Compound & Space group & Case & Method & Remark & Result & lab value \\
\hline
Pd15As2 & R-3 & - & r2SCAN & - & mass per unit volume 11.13 g cm⁻³; formation energy with respect to competing phases 30 meV atom⁻¹; E_coh 4.12 eV/atom; density of states at the Fermi energy 0.50 per eV per atom & - \\
orthorhombic SnWO4 & Pnma, no. 62 & - & r2SCAN & - & formation energy with respect to competing phases 67 meV atom⁻¹ & - \\
SbF3 & Ama2 & - & HSE06 & - & calculated band gap 5.75 eV & optical gap = 4.3 eV (UV-vis-NIR absorption edge) \\
tetragonal KLiAgSbSe4 & I-4, no. 82 & - & r2SCAN+rVV10 & - & magnetic moment per atom 0.00 Bohr magnetons per atom & - \\
hexagonal Zr3Ir3GaSi2 & P-62m, no. 189 & H interstitial (H_i) & PBEsol & - & single-atom hydrogen binding energy in the host -0.19 eV; partial atomic volume of a single added H atom 1.5 Å3; change in the cell's net magnetic moment due to a single hydrogen interstitial 0.00 μ_B & - \\
LuAlO3 & P21/m & (20-3) surface & r2SCAN & - & E_vac − E_VBM 5.16 eV & - \\
orthorhombic TiBeSi(101) surface & Pnma, no. 62 & - & r2SCAN & - & electron work function 4.88 eV & - \\
orthorhombic YAcSe3 & Cmcm, no. 63 & - & DD-r2SCANH with spin-orbit coupling & - & calculated band gap 1.68 eV & - \\
cubic AuInSn & F-43m, no. 216 & - & r2SCAN & - & calculated band gap 0.00 eV & - \\
cubic Ta4FeCo3Ge4 & P-43m, no. 215 & - & r2SCAN & - & magnetic moment per atom 0.08 Bohr magnetons per atom & - \\
triclinic CaMo3F20 & P-1, no. 2 & - & r2SCAN+U+rVV10 & - & volume 13.8 Å³ per atom & - \\
orthorhombic Au3Al8(150) surface & Cmmm, no. 65 & - & r2SCAN & - & surface formation energy 1.02 J/m2 & - \\
Mn3Os2Ir4 & I4/mmm & - & r2SCAN & - & maximum atomic magnetic moment μ_max 3.48 μ_B; volume magnetization μ_0M 0.00 T; spin polarization ratio at the Fermi energy (absolute value) 0.00 %; lowest energy among non-FM spin configurations, referenced to FM -350 meV per magnetic atom & - \\
trigonal InGa2Se3 & P-31m, no. 162 & - & vdW-DF3-opt2 & - & magnetic moment per atom 0.00 Bohr magnetons per atom & - \\
LiGa5S8 & C2 & - & an optimally tuned hybrid (PBE-based) & - & short-range HFX fraction α_SR (tuned) 31.7 %; spread of the WF selected for tuning 1.91 Å² & - \\
CsGaTe2 & C2/c & - & r2SCAN & - & mass per unit volume 4.73 g cm⁻³; formation energy with respect to competing phases -56 meV atom⁻¹; E_coh 2.92 eV/atom & - \\
rhombohedral GaSnI3 & R-3, no. 148 & - & r2SCAN+rVV10 & - & magnetic moment per atom 0.00 Bohr magnetons per atom & - \\
hexagonal HgTe & P6_222, no. 180 & - & r2SCAN+rVV10 & - & volume 31.0 Å³ per atom & HgTe (F-43m): volume = 33.85 Å³/atom (diffraction) \\
Na6Ga3Al3Te4O24 & I-43d & - & r2SCAN & - & magnetic moment per atom 0.00 Bohr magnetons per atom & - \\
rhombohedral TlNi15CrSi7O32 & R3m, no. 160 & - & r2SCAN+U & the magnetic order is undecided & magnetic moment per atom 0.02 Bohr magnetons per atom & - \\
rhombohedral Y3Ni3Ir(4-3-11) surface & R-3, no. 148 & ISPIN = 1 & r2SCAN & - & surface formation energy 1.30 J/m2 & - \\
CaY6ThCON6 & P4/mmm & - & r2SCAN+rVV10 & - & volume 15.1 Å³ per atom & - \\
CsY2CuTa4O14 & P21/c & - & HSE06 & - & volume 15.0 Å³ per atom & - \\
orthorhombic Ti4CuO2(130) surface & Cmcm, no. 63 & - & the study of adsorption in BEEF-vdW (on RPBE's structures) & - & standard deviation of the hydrogen adsorption energy over the BEEF-vdW ensemble 0.10 eV & - \\
LaNbO4 & P21/c & (10-2) surface & r2SCAN & - & surface formation energy 0.91 J/m2 & - \\
trigonal GaAlSe3 & P31c, no. 159 & - & HSE06 & - & calculated smallest direct band-gap energy E_g,dir 2.28 eV & - \\
V3W13SnSb & I4mm & - & r2SCAN & - & calculated band gap 0.00 eV & - \\
cubic CaSnF6 & Fm-3m, no. 225 & - & r2SCAN & - & formation enthalpy -3.32 eV/atom & - \\
PrMnNi4 & F-43m & - & r2SCAN & - & mass per unit volume 8.32 g cm⁻³; formation energy with respect to competing phases 53 meV atom⁻¹; density of states at the Fermi energy 0.81 per eV per atom & - \\
beta′-MoO3 & P21/c & - & r2SCAN+U+rVV10 & - & shear modulus G 31 GPa; Young's modulus 75 GPa & - \\
YPd6Sn & Fm-3m & (331) surface & r2SCAN & - & surface formation energy 1.52 J/m2 & - \\
titanite-type CaSi2O5 & C2/c & - & r2SCAN+rVV10 & - & shear modulus G 68 GPa; Young's modulus 183 GPa & - \\